First-principles data

1. AuZn2AlTe4 in I-42m: optPBE-vdW compression modulus 44 GPa
2. WMo2S5Te in P3m1: SevenNet-l3i5+D3(BJ) (machine-learned potential) compression modulus 63 GPa
3. Pb2SiGe3 in Cm: PBEsol compression modulus 50 GPa
4. V2Ir3Ga in P4/mmm: SevenNet-l3i5 (machine-learned potential) compression modulus 214 GPa
5. SrZrPb2O7 in C2: SevenNet-l3i5 (machine-learned potential) compression modulus 92 GPa
6. TaRu2Ti in Fm-3m: PET-OMAD-S (machine-learned potential) compression modulus 231 GPa
7. Hg2Zn3Se5 in R3m: PET-MAD-S 1.6 (machine-learned potential) compression modulus 54 GPa
8. NbCoSi in F-43m: AM05 compression modulus 209 GPa
9. SrNiGe in P4/nmm: MACE-MPA-0 (machine-learned potential) compression modulus 40 GPa
10. CaZnAl6 in P4/mmm: PBEsol compression modulus 64 GPa
11. InAl2GaAsBi3 in Pm: PBEsol compression modulus 45 GPa
12. Al2STeSe in Cc: MACE-MPA-0 (machine-learned potential) compression modulus 30 GPa
13. Cs2LiAgThO4 in Cm: MACE-MPA-0 (machine-learned potential) compression modulus 37 GPa
14. CuHg2BSe2S2 in Pmn21: PBEsol compression modulus 72 GPa
15. Sc3Pt2Ga in P4/mmm: HSE06 compression modulus 122 GPa
16. SrMg3SnN4 in Cm: PBEsol compression modulus 101 GPa
17. RbSnTe2F in P21/m: PET-MAD-S 1.6 (machine-learned potential) compression modulus 19 GPa
18. WAlN2 in P3m1: HSE06 compression modulus 268 GPa
19. CaZnAsH in R-3m: PBEsol compression modulus 60 GPa
20. Nb3Mo in Immm: HSE06 compression modulus 203 GPa; vs experiment: Nb0.75Mo0.25 (alloy, Im-3m): bulk modulus = 188.8 GPa (298 K, ultrasonic pulse superposition)
21. Y3ScS4 in Pm-3m: PET-OMAD-S (machine-learned potential) compression modulus 101 GPa
22. Ti2AgCu in P4mm: HSE06 compression modulus 132 GPa
23. GaAl2P2Sb in P3m1: PBEsol compression modulus 72 GPa
24. Cd2Sb2O7 in C2/m: r²SCAN compression modulus 89 GPa